DFT results

In2LuTe2S2 (space group Cm) | BEEF-vdW | near-Fermi-level density of states (DOS, window half-width ≈ 0.2 eV): 0.321 states/eV per atom
Sr2CuO3 (distrontium cuprate) (space group Immm), +2% biaxial strain parallel to (010), zero out-of-plane strain | rMS-RPBEl | near-Fermi-level density of states (DOS, window half-width ≈ 0.2 eV): 0.124 states/eV per atom | strain energy: 6.811 meV/atom | ⟨σ_∥⟩ (tension positive): 3.842 GPa
zirconium vanadium carbide Zr2VC3 (space group Immm), in the Zr2TiC3 lattice | DFT (r2SCAN) | near-Fermi-level density of states (DOS, window half-width ≈ 0.2 eV): 0.368 states/eV per atom | free-carrier plasma energy averaged over all directions: 4.209 eV | (ρλ)_avg over directions: 13.52 10⁻¹⁶ Ω m²
Mn6N (space group P-31m), -1.6% biaxial strain in the (0001) plane | DFT-PBEsol | near-Fermi-level density of states (DOS, window half-width ≈ 0.2 eV): 1.047 states/eV per atom | strain energy: 8.821 meV/atom | ⟨σ_∥⟩ (tension positive): -9.338 GPa
LuNi4Al (space group F-43m) | HSE12s | near-Fermi-level density of states (DOS, window half-width ≈ 0.2 eV): 0.536 states/eV per atom
scandium phosphide Sc2P (space group P4/nmm), in the Sc2As lattice | DFT-PBEsol | near-Fermi-level density of states (DOS, window half-width ≈ 0.2 eV): 0.802 states/eV per atom | free-carrier plasma energy averaged over all directions: 3.022 eV | ω_p (basal plane): 3.583 eV | c-axis unscreened plasma energy: 1.312 eV | (ρλ)_avg over directions: 16.40 10⁻¹⁶ Ω m² | in-plane ρ_0 × λ (⊥ c): 11.71 10⁻¹⁶ Ω m²
TaVRu2 intermetallic (space group P4/mmm) | PBEsol+SOC | near-Fermi-level density of states (DOS, window half-width ≈ 0.2 eV): 1.536 states/eV per atom
hexagonal SnNi3 | vdW-DF3-opt1 | near-Fermi-level density of states (DOS, window half-width ≈ 0.2 eV): 0.577 states/eV per atom
tantalum zinc silicide TaZnSi2 (space group P4/mmm), in the TaZnAl2 lattice | hybrid DFT (HSE06) | near-Fermi-level density of states (DOS, window half-width ≈ 0.2 eV): 0.511 states/eV per atom
ordered HfS0.5Se0.5Te (space group P3m1) | rMS-RPBEl | near-Fermi-level density of states (DOS, window half-width ≈ 0.2 eV): 0.155 states/eV per atom
Ta5W intermetallic (space group C2/m) | DFT-PBEsol | near-Fermi-level density of states (DOS, window half-width ≈ 0.2 eV): 1.109 states/eV per atom
D019 SnFe3 (space group P63/mmc), +1.2% (0001) biaxial strain | DFT-PBEsol | near-Fermi-level density of states (DOS, window half-width ≈ 0.2 eV): 0.655 states/eV per atom | spin polarization near the Fermi level: -0.99 % | max. atomic spin moment m_s: 2.275 Bohr magnetons | strain energy: 2.575 meV/atom | ⟨σ_∥⟩ (tension positive): 2.476 GPa; vs experiment: unstrained SnFe3 (P63/mmc): ordered moment = 2.2 μB (for Fe, saturation magnetisation)